DFT (r2SCAN) gives Al$_5$Sb$_2$PAs$_2$ (Cm) an electron effective mass of 0.34 m0. DFT (PBEsol) predicts that PdPtSiGe (Pmc2$_1$) has an average distance d$_{avg}$ from Si to the 6 nearest atoms of 2.537 angstrom. DFT (PBEsol) gives a neutral gallium antisite on the phosphorus site (site 2 of 3) in Ga$_2$AsP (P3m1) (36-atom cell) (remark: doubtful) a net spin magnetization integrated over the cell of 0.237 μB and a largest local spin magnetic moment μ$_{spin}$ of 0.034 μB. DFT (r2SCAN) predicts that a neutral silver vacancy defect in SrAg$_2$Ge$_2$ (I4/mmm) (25-atom cell, from the pure elements) has an E$_f$ of 0.95 eV. optB88-vdW predicts that a two-dimensional (2D) nanosheet of HfSn$_3$S$_8$ has an electron affinity of 6.12 eV. DFT (PBEsol) gives TlGaTe2 (I4/mcm) an a-axis length of 8.331 angstrom, a lattice constant c of 6.756 angstrom, a mass per unit volume of 7.499 g/cm^3, a mean nearest-neighbour (NN) spacing of 2.837 angstrom and a shortest nearest-neighbor distance of 2.656 angstrom. In experiments on TlGaTe2 (I4/mcm), a = 8.429 Å. DFT (PBEsol) gives the (100) surface of TiNiSi2 (Pmn21) (5.7 Å film) a surface energy σ of 1.68 J/m². revTPSS predicts that a sheet of WMoTe4 (Cm) (3 layers) (remark: doubtful) has a VBM depth below vacuum of 4.73 eV. PET-MAD-S 1.6 (machine-learned potential) predicts that the (100) facet of PtPdSi$_2$ (Pmn2$_1$) (3.5 Å film) has a surface energy σ of 1.28 J/m². rSCAN gives phosphorus incorporated on the silicon sublattice (site 2 of 11) in Ge$_3$Si$_{11}$ (Cm) (1 in 22) a computed largest spacing between adjacent energy levels near the Fermi level of 0.528 eV. DFT (PBE) predicts that a neutral tin vacancy defect (site 1 of 4) in CaPbSn$_2$ (P2/m) (24-atom cell) has an average outward movement of the atoms coordinating the defect site of -0.031 angstrom and a maximum displacement of a host atom from its unrelaxed position of 0.157 angstrom. r2SCAN+D3(BJ) predicts that P-AuBr has an electron effective mass of 0.71 m0.